Task: estimate the HSE06+D3 result for Li2TeIBr5 (space group Cm) (+2% uniaxial strain along [100]).
Answer: V/N 30.2 Å^3/atom

Q: What does r2SCAN meta-GGA give for the barium silver phosphide Ba2AgP (space group R3m, rhombohedral)?
A: The heat of formation is -0.78 eV/atom.

Task: estimate the optB88-vdW result for HfZrSe2Te2 (space group P3m1).
Answer: electronic DOS in a window of about ±0.2 eV centered on the Fermi energy 0.167 states/eV per atom, Voigt–Reuss–Hill shear modulus 18.48 GPa, VRH Young's modulus 46.16 GPa, elastic stiffness c11 91.95 GPa, elastic stiffness c12 20.78 GPa and elastic stiffness c13 11.42 GPa

Q: What does r2SCAN meta-GGA give for Mg4SSe3 (space group Pm-3m, cubic) (uniaxial strain ∥ [001]: -0.5%)?
A: The calculated min. direct gap is 2.568 eV.

Task: estimate the DD-RSH-CAM result for Ca2NCl (space group R-3m, rhombohedral).
Answer: calculated min. direct gap 4.479 eV

Q: What does r2SCAN meta-GGA give for Nb2Ni3 intermetallic (space group Immm, orthorhombic) (with the lattice vectors of Nb2Pt3) (remark: without LO-TO splitting)?
A: The highest-frequency Γ mode without LO–TO splitting is 156 1/cm.

Task: estimate the DFT-LDA result for the titanium aluminum nitride Ti6Al2N (space group Fm-3m, cubic).
Answer: electronic DOS in a window of about ±0.2 eV centered on the Fermi energy 1.316 states/eV per atom

Task: estimate the WC result for the gold indium antimonide Au3InSb2 (space group I4/mmm, tetragonal).
Answer: electronic DOS in a window of about ±0.2 eV centered on the Fermi energy 0.421 states/eV per atom

Q: What does r2SCAN meta-GGA give for CaHfPt2 (space group P4/mmm) (on the lattice of CaHfNi2)?
A: The ρab (phonon-limited, 300 K) is 9.863 μΩ·cm, the phonon-limited resistivity along the c axis at room temperature is 13.31 μΩ·cm, the λe-ph is 0.315 and the electronic mean free path at room temperature is 10.62 nm.

Q: What does HSE03 give for SrZn2P2 (space group I4/mmm)?
A: The calculated min. direct gap is 1.193 eV.
Measurements on SrZn2P2 (P-3m1) find a smallest direct gap of 1.89 eV (powder, diffuse reflectance).

Q: What does r2SCAN meta-GGA give for PdGa intermetallic (space group Pm-3m, cubic)?
A: The V/N is 14.6 Å^3/atom.
Experiment gives PdGa (P213) a volume of 14.68 Å³/atom (295 K, diffraction).

Task: estimate the DFT (PBEsol) result for Mg3Cu2In intermetallic (space group P4/mmm, tetragonal).
Answer: lowest Γ-point phonon frequency excluding acoustic modes (imaginary reported as negative) 58.36 1/cm

Q: What does RPA@r2SCAN give for CaLiBO3 (space group P-1, triclinic)?
A: The heat of formation is -2.89 eV/atom.

Task: estimate the r2SCAN meta-GGA result for the calcium nitride Ca3N2 (space group P63/mmc, hexagonal) (remark: without LO-TO splitting).
Answer: highest-frequency Γ mode without LO–TO splitting 523 1/cm

Task: estimate the Stillinger-Weber (force field) result for Cd5STe4 (space group R3m, rhombohedral) (uniaxial strain ∥ [1-100]: +1.6%).
Answer: lowest Γ-point phonon frequency excluding acoustic modes (imaginary reported as negative) 31.64 1/cm

Task: estimate the EAM (force field) result for CoAu3 intermetallic (space group P4/mmm, tetragonal) (remark: not the ground state).
Answer: lowest Γ-point phonon frequency excluding acoustic modes (imaginary reported as negative) 65.23 1/cm

Task: estimate the DFT (PBEsol) result for the niobium oxide Nb2O5 (space group C2/m, monoclinic).
Answer: ε(0) 30.0
As measured, Nb2O5 (amorphous) has a static permittivity of 41.4 (ac value).

Task: estimate the rVV10 result for Bi4As2Se3 (space group P-3m1, trigonal) (uniaxial strain ∥ [1-100]: -3%) (remark: without LO-TO splitting).
Answer: highest-frequency Γ mode without LO–TO splitting 167 1/cm

Task: estimate the HSE06 hybrid DFT result for PdAl2 intermetallic (space group P-62m, hexagonal) (remark: doubtful: it includes the strain energy of another functional's geometry).
Answer: heat of formation -0.70 eV/atom

Q: What does HSE06 hybrid DFT give for AlGaB2As4 (space group Cm, monoclinic)?
A: The calculated min. direct gap is 1.535 eV.

Q: What does HSE06 hybrid DFT give for the niobium ruthenium aluminum nitride Nb4RuAlN2 (space group P-6m2, hexagonal) (remark: doubtful: it includes the strain energy of another functional's geometry)?
A: The heat of formation is -0.71 eV/atom.

Task: estimate the HSE06 hybrid DFT result for MgB2SiO6 (space group R-3, rhombohedral).
Answer: calculated energy band gap 7.77 eV

Task: estimate the OFR2 result for the lanthanum niobium vanadium oxide La2NbVO8 (space group I-4m2, tetragonal).
Answer: heat of formation -3.19 eV/atom

Q: What does MACE-MPA-0 (machine-learned potential) give for Pd2NiSn intermetallic (space group Fm-3m, cubic) (remark: doubtful: the cell is unstable against strain in DFT)?
A: The elastic stiffness c11 is 132.3 GPa, the elastic stiffness c12 is 157.3 GPa and the elastic stiffness c44 is 81.54 GPa.

Task: estimate the rSCAN result for HgGa4As4Se (space group R3m).
Answer: calculated energy band gap 0.42 eV

Task: estimate the HSE06 hybrid DFT result for ScB3N4 (space group P-4m2, tetragonal) (remark: without LO-TO splitting).
Answer: highest-frequency Γ mode without LO–TO splitting 1131 1/cm

Q: What does HSE06 hybrid DFT give for Cd4ZnS4Te (space group I-4, tetragonal)?
A: The bulk modulus K is 57 GPa.

Task: estimate the HSE12s result for Cu2Ga2TeS3 (space group C2).
Answer: directionally averaged hole effective mass (harmonic mean) 0.426 m₀, Voigt–Reuss–Hill shear modulus 33.35 GPa, VRH Young's modulus 85.92 GPa, highest phonon frequency at q = 0 for the cell used in the calculation 349.4 1/cm, mixing energy relative to CuGaS2 and CuGaTe2 in the I-42d structure 40.81 meV atom⁻¹ and Poisson's ratio (Hill) 0.288

Task: estimate the HSE06 hybrid DFT result for Y3Fe2Zn (space group P4/mmm) (remark: doubtful).
Answer: Voigt–Reuss–Hill shear modulus 40.60 GPa, VRH Young's modulus 99.33 GPa, elastic stiffness c11 97.90 GPa, elastic stiffness c12 45.04 GPa, elastic stiffness c13 38.04 GPa and elastic stiffness c33 100.7 GPa

Q: What does LAK give for NiAl2 intermetallic (space group P-62m, hexagonal)?
A: The V/N is 13.3 Å^3/atom.

Q: What does DFT-LDA give for YNi2Al intermetallic (space group P4/mmm, tetragonal)?
A: The electronic DOS in a window of about ±0.2 eV centered on the Fermi energy is 0.614 states/eV per atom and the average band velocity magnitude at EF is 4.555 10⁵ m/s.

Q: What does PBEsol+DMFT give for the zirconium palladium antimonide Zr2PdSb3 (space group P-4m2, tetragonal)?
A: The largest long-lived d-shell local moment in the paramagnetic state is 0.013 Bohr magnetons, the highest instantaneous on-site magnetic moment of the d electrons is 0.752 Bohr magnetons and the quasi-particle mass in units of the bare band mass is 1.006.